First-principles data

Li4C3 (C2/m), element: C by r2SCAN, with a core hole => mean C 1s binding energy with a core hole 283.08 eV, range of the C 1s binding energies over the sites 2.34 eV
hexagonal cadmium dibromide (11-28) (P63mc) by r2SCAN+rVV10 => surface energy 0.3 J/m2
perovskite lanthanum lutetium oxide, ion: Cu, by: interstitial, directions: 1 by r2SCAN (on a learned potential's structures, which DFT didn't relax again where its forces were small, with any size correction from that potential's own relaxations) => migration barrier for interstitial Cu along the easiest path 0.389 eV
orthorhombic plumbous oxide (Cmcm) by HSE => calculated least direct gap 2.32 eV [experiment: PbO (P4/nmm): smallest direct gap = 2.84 eV (300 K, optical absorption)]
Ba2Ag5Al5 (Cmmm) by r²SCAN => density 6.05 g/cm³, energy above competing phases 63 meV/atom, cohesive energy 3.28 eV/atom, states at Fermi level 0.35 per eV per atom
tetragonal DyAgSe2 (dysprosium silver selenide) (I41md) by HSE06 with spin-orbit coupling where it matters, at 300 K (remark: without spin-orbit coupling) => density-of-states mass of the holes in HSE06 1.54 mₑ
tetragonal ordered Mg0.5Hg0.5Se (P-4m2) by r2SCAN+rVV10 => bulk modulus 52 GPa
rhombohedral intermetallic Sr2ZnAl (R3m) by r²SCAN => volume 36 Å³/atom
HfGeS3 (Pnma) by HSE06+D3 => calculated band gap 1.6 eV
MgV3O9 (C2/c) by r²SCAN => density 2.58 g/cm³, energy above competing phases 131 meV/atom, cohesive energy 5.57 eV/atom
trigonal intermetallic Ti3NbAl2 (01-12) (P-3m1) by r²SCAN => surface energy 2.1 J/m2
orthorhombic yttrium monoaluminate (Pnma) by r2SCAN+rVV10, averaged at 300 K => mean hole mass 2.27 mₑ